Simulation summary

Experimentally, Pr6Ti2O6S7 (P21/m) has a volume of 18.28 Å³/atom (153 K, diffraction).
Q: What does r2SCAN meta-GGA give for monoclinic Pr₆Ti₂O₆S₇ in P2₁/m, #11?
A: The atomic volume is 19 Å³/atom.

Task: estimate the r2SCAN meta-GGA result for CaAl2O4 in P21.
Answer: hole effective mass at 19° from the normal to the ab plane 3.5 mₑ, b-axis hole effective mass 7.5 mₑ and m_h* (19° from a) 9.9 mₑ

Task: estimate the r2SCAN meta-GGA result for cubic LiZrRhGe in F4̄3m, #216.
Answer: d_NN(Li–Ge) 2.69 Å, d_NN(Li–Zr) 2.69 Å and d_NN(Zr–Rh) 2.69 Å

Task: estimate the r²SCAN+rVV10 result for monoclinic C₄H₂N₅NaO in P2₁/c, #14.
Answer: shear modulus of elasticity 7.2 GPa, Young modulus 19.3 GPa, transverse contraction ratio 0.34, volumetric mass density 1.53 g/cm3, hydrostatic bulk modulus 17.8 GPa and universal elastic anisotropy index 3.8

Task: estimate the r²SCAN+rVV10 result for rhombohedral Cs₄ErY₃Se₈ in R3̄m, #166.
Answer: atomic volume 32 Å³/atom

Task: estimate the r2SCAN meta-GGA result for BaMg2Ir in Cmcm.
Answer: calculated band-gap energy 0.0 eV

Q: What does r2SCAN meta-GGA give for orthorhombic Ca₆Pd₅In in Immm, #71?
A: The ratio of absorption cross-section to particle volume for a small sphere suspended in water at wavelengths of 400 to 700 nm is 42 μm²/μm³ and the ratio of absorption cross-section to particle volume for a small sphere suspended in water at wavelengths of 700 to 1350 nm is 4.1 μm²/μm³.

Task: estimate the r²SCAN+U result for triclinic Sr₆Ca₂Co₅Fe₃O₂₄ in P1, #1.
Answer: Co 3d orbital occupancy per atom 6.8, mean energy of the filled cobalt 3d states measured from the Fermi level -5.06 eV, Fe 3d orbital occupancy per atom 5.6, mean energy of the filled iron 3d states measured from the Fermi level -5.91 eV, O 2p orbital occupancy per atom 5.1 and mean energy of the filled oxygen 2p states measured from the Fermi level -2.63 eV

Experiment gives Ba3Cr2O8 (hexagonal, R-3m) a density of 5.25 g/cm³ (298 K).
Q: What does r²SCAN+U give for monoclinic Ba₃Cr₂O₈ in Cc, #9?
A: The energy above the hull (EAH) is 0.0 meV atom⁻¹ and the volumetric mass density is 5.24 g/cm3.

Task: estimate the r²SCAN+rVV10 result for orthorhombic H₄N₂SO₂ in Fdd2, #43.
Answer: calculated smallest valence-to-conduction band separation at the same k-point 6.03 eV

Task: estimate the r²SCAN+U result for NaNpWO4(SO4) in C2.
Answer: Np-projected spin moment magnitude from a calculation with spin-orbit coupling 3.36 μ_B and net spin magnetisation including spin-orbit coupling 3.88 μB per formula unit

Q: What does r²SCAN+rVV10 give for orthorhombic Sr₃SnSe₄ in Pmm2, #25?
A: The electron mass parallel to the c-axis is 0.15 mₑ, the effective electron mass in the a direction is 0.30 mₑ and the b-axis electron effective mass is 15 mₑ.

Q: What does r2SCAN meta-GGA give for orthorhombic RbBeMnS₃ in Cmcm, #63?
A: The magnetic moment is 0.0 Bohr magnetons per atom.

Task: estimate the r²SCAN+rVV10 result for rhombohedral Ho₃YIn₄Te₈ in R3̄m, #166.
Answer: atomic volume 33 Å³/atom

Q: What does r²SCAN+rVV10 give for cubic CoHf₆Br₁₅ in Im3̄m, #229?
A: The energy above the hull (EAH) is 0.0 meV atom⁻¹, the cohesive energy is 4.55 eV atom⁻¹, the volumetric mass density is 6.52 g/cm3 and the ΔE_f with SOC is -1.481 eV atom⁻¹.

Q: What does r2SCAN meta-GGA give for orthorhombic SrIr₅Zn₇ in Imm2, #44?
A: The mean atoms-in-molecules (AIM) charge on Sr is 1.39 e, the mean atoms-in-molecules (AIM) charge on Ir is -0.82 e and the mean atoms-in-molecules (AIM) charge on Zn is 0.39 e.

Task: estimate the r2SCAN meta-GGA result for tetragonal LaScPd in P4/nmm, #129.
Answer: resistivity–mean free path product along the worst axis 15.5 ×10⁻¹⁶ Ω m²

Q: What does r²SCAN+rVV10 give for tetragonal SrLaSe₂ in P4/mmm, #123?
A: The interband ε_2 at 0.5 eV is 0.64, the interband ε_2 at 0.75 eV is 0.29, the interband ε_2 at 1 eV is 0.31, the interband ε_2 at 1.25 eV is 0.66, the interband ε_2 at 1.5 eV is 1.7 and the interband ε_2 at 2 eV is 2.2.

Task: estimate the r²SCAN+rVV10 result for RbLuZnTe2S in Cmcm.
Answer: Rb 4p orbital occupancy per atom 6.0, VBM-referenced center of mass of the occupied Rb 4p partial DOS -11.25 eV, Lu 5d orbital occupancy per atom 2.0, Lu 4f orbital occupancy per atom 14, VBM-referenced center of mass of the occupied Lu 4f partial DOS -4.94 eV and Zn 3d orbital occupancy per atom 10

Q: What does r2SCAN meta-GGA give for SmNiB4 in I4/mmm (remark: metallic, and in good metals electrons carry most of the heat)?
A: The electronic thermal conductivity from the Wiedemann–Franz law at 300 K is 22 W/mK, the Pugh ratio (K/G) is 1.27, the longitudinal sound velocity is 7.66 km/s, the shear wave velocity is 4.75 km/s, the Debye-averaged speed of sound is 5.24 km/s, the θ_Debye is 716 K and the minimum lattice thermal conductivity is 2.0 W/mK.

Task: estimate the r²SCAN+U result for monoclinic La₂CuMnO₆ in C2/m, #12.
Answer: V_zz(La) -8.14 ×10²¹ V/m², EFG asymmetry (La) 0.91, La quadrupolar coupling constant C_Q (absolute value) 40.5 MHz, highest zero-field quadrupole resonance frequency of the La nuclei 7.91 MHz, V_zz(Cu) -21.2 ×10²¹ V/m² and EFG asymmetry (Cu) 0.05

Q: What does r2SCAN meta-GGA give for tetragonal Na₂SnF₆ in P4₂/mnm, #136?
A: The energy separation ΔE to the next valence band is 0.00 eV.

Q: What does r2SCAN meta-GGA give for orthorhombic Y₂Pt₂In in Cmmm, #65?
A: The ħω_p is 4.19 eV, the square root of the mean-square Fermi velocity is 5.64 ×10⁵ m/s, the product of resistivity and mean free path is 17.0 ×10⁻¹⁶ Ω m², the lowest plasma frequency ω_p is 3.22 eV, the maximum plasma frequency is 5.02 eV and the ρ_0λ along the best axis is 12.5 ×10⁻¹⁶ Ω m².

Q: What does r2SCAN meta-GGA give for orthorhombic Ca₃Fe₂N₄ in Imm2, #44?
A: The elastic stiffness C11 is 131 GPa, the elastic stiffness C12 is 68.7 GPa, the elastic stiffness C13 is 32.1 GPa, the elastic stiffness C22 is 190 GPa, the elastic stiffness C23 is 75.6 GPa and the elastic stiffness C33 is 95.9 GPa.

Q: What does r²SCAN+U give for monoclinic Bi₂MnF₁₁ in C2/c, #15?
A: The F 2p orbital occupancy per atom is 5.6 and the mean energy of the filled fluorine 2p states measured from the Fermi level is -2.65 eV.

Q: What does r2SCAN meta-GGA give for tetragonal ZrIrAl₅ in P4/mmm, #123?
A: The ħω_p is 5.35 eV, the square root of the mean-square Fermi velocity is 7.71 ×10⁵ m/s, the product of resistivity and mean free path is 13.8 ×10⁻¹⁶ Ω m², the lowest plasma frequency ω_p is 4.39 eV, the maximum plasma frequency is 5.77 eV and the ρ_0λ along the best axis is 11.9 ×10⁻¹⁶ Ω m².

Task: estimate the r2SCAN meta-GGA result for cubic LaPt₄Si₁₂ in Im3̄, #204.
Answer: λ at the reflectance dip 610 nm and minimum reflectance of the dip 39 %

Q: What does r2SCAN meta-GGA give for Y12Ni6Zn in Im-3?
A: The d_NN(Ni–Ni) is 2.35 Å, the d_NN(Y–Ni) is 2.67 Å and the d_NN(Y–Zn) is 3.43 Å.

Task: estimate the r²SCAN+U result for triclinic PbV₂(P₂O₇)₂ in P1̄, #2.
Answer: band gap pressure coefficient 0.7 meV/GPa, calculated bandgap volume deformation potential α_V -0.05 eV, d ln M/d ln V 0.09 and hydrostatic bulk modulus 70.7 GPa

Q: What does r²SCAN shifted to the HSE06 gap give for tetragonal CsNaU₂O₇ in P4/mmm, #123?
A: The real part of the refractive index at 589 nm with the electric field perpendicular to c is 2.04 and the real part of the refractive index for E ∥ c at 589 nm is 2.03.

Task: estimate the r²SCAN+rVV10 result for rhombohedral TlBa₂InI₆ in R3, #146.
Answer: mean Bader basin volume V_Bader of Tl 34.2 Å^3, mean Bader basin volume V_Bader of Ba 30.2 Å^3, mean Bader basin volume V_Bader of In 33.1 Å^3 and mean Bader basin volume V_Bader of I 57.1 Å^3

Task: estimate the r2SCAN meta-GGA result for tetragonal Zr₅TaSb₂ in I4/mcm, #140 (remark: metallic, and in good metals electrons carry most of the heat).
Answer: Pugh ratio (K/G) 1.99, longitudinal sound velocity 4.72 km/s, shear wave velocity 2.59 km/s, Debye-averaged speed of sound 2.89 km/s, θ_Debye 306 K and minimum lattice thermal conductivity 0.70 W/mK